Computed values

[DFT (PBE)] zinc-blende chromium monoantimonide in F-43m, no. 216 (remark: doubtful: it includes the strain energy of another functional's geometry): relative total energy (P63/mmc phase taken as zero) = 493.5 meV/atom
[HSE06@PBE] ordered Mo0.25W0.75Se2, atomically thin sheet: theoretical Eg (direct) = 1.961 eV
[PBE0@PBE] MgZn3O4 in Amm2, +2% uniaxial strain along [100]: theoretical bandgap energy = 3.81 eV; vs expt.: MgZn3O4 (alloy, P63mc): band gap = 3.83 eV (film, optical absorption)
[DFT (PBE)] Nb4AlTe8 in F-43m, no. 216: formation energy from the elements = -0.46 eV/atom
[DFT (PBEsol)] rock-salt sodium hydride: lattice parameter a = 4.792 angstrom, mass per unit volume = 1.449 g cm⁻³, average nearest-neighbor distance ⟨dNN⟩ = 2.396 angstrom; vs expt.: a = 4.897 Å (NaCl type), density = 1.37 g/cm³ (halite type)
[HSE06+D3(BJ)] B-Nb2O5 in C2/c, +0.8% uniaxial strain along [010]: theoretical bandgap energy = 4.05 eV; vs expt.: Nb2O5 (phase not stated): band gap = 3.4 eV (n-type)
[PBEsol+SOC] aluminium (Al): mean density of states in a window of roughly ±0.2 eV centred on EF = 0.390 states/eV per atom, average electron speed at the Fermi level = 14.85 10⁵ m/s
[PBE+D3(BJ)] TiSn4S9Se in P3m1, no. 156: mean atomic volume = 22.0 Å3/atom